r²SCAN gives RaPbTeO6 (space group P312) a lowest optical phonon at the zone centre (negative if imaginary) of 73.89 cm⁻¹, a mean electronic relative permittivity of 3.588, a long-wavelength refractive index (mean over directions) of 1.894 and a birefringence (extraordinary less ordinary index) of -0.221. SevenNet-0 (machine-learned potential) predicts that Ca3AsFBr2 (space group P4/mmm) has a formation energy of -2.09 eV/atom. r²SCAN predicts that Li2BaSiO4 (space group I-42m) has a volume of 12.3 Å³/atom. Experiment gives Li2BaSiO4 (P63cm) a volume of 12.55 Å³/atom (298 K, diffraction). PET-OMat-S (machine-learned potential) gives Mn3FeAl4 (space group P4/mmm) (remark: doubtful: it relaxed to a cell whose proportions differ from the given one's by over 8%) a formation energy of -0.30 eV/atom. r²SCAN gives MoCuZn (space group P4mm) (in the unit cell of MoIrZn) a mean distance to the nearest neighbour of 2.662 Å and a mean distance from the Cu site to its 12 nearest neighbours of 2.712 Å. LC-ωPBE gives BaAu2SnTe4 (space group I222) a theoretical smallest direct gap of 5.194 eV. r²SCAN predicts that KAgMgS2 (space group P2/c) has a density of 3.071 g/cm³, a mean distance to the nearest neighbour of 2.564 Å, a lattice constant a of 7.182 Å, a lattice constant b of 5.925 Å, a lattice constant c of 6.268 Å and a β of the conventional cell of 107.4 °. r²SCAN predicts that SnGe2S6 (space group C2/c) has a density of 3.327 g/cm³, a mean distance to the nearest neighbour of 2.239 Å, a lattice constant a of 12.99 Å, a lattice constant b of 12.99 Å, a lattice constant c of 5.999 Å and a β of the conventional cell of 115.9 °. AM05 gives CuHg2GaSe4 (space group I-4) a theoretical band gap of 0.00 eV. r²SCAN gives B19 VPt a formation energy of -0.57 eV/atom. SCAN gives ZrTiPd (space group P4/nmm) (remark: doubtful: it includes the strain energy of another functional's geometry) a formation energy of -0.52 eV/atom. PET-MAD-S 1.6 (machine-learned potential) predicts that K2TeBr4I2 (space group I4/m) (biaxial ε∥ = +3%, (001) plane) has an energy relative to the unstrained cell of 2.787 meV/atom and a mean in-plane stress, positive in tension of 0.346 GPa. HSE06 predicts that Na3BrF2 (space group P-3m1) has a formation energy of -2.35 eV/atom. optB86b-vdW gives Ba2PtAl2 (space group R-3m) (remark: doubtful: it includes the strain energy of another functional's geometry) a formation energy of -0.58 eV/atom. PBEsol+DMFT predicts that LaNiO2 (space group P4/mmm) (biaxial ε∥ = -2%, (100) plane) has a largest lasting moment of a d shell in the paramagnet of 0.754 μB and a largest instantaneous moment of a d shell of 1.080 μB. r2SCAN+D3(BJ) gives B4AsP3 (space group Cm) (remark: doubtful: it includes the strain energy of another functional's geometry) a formation energy of -0.39 eV/atom.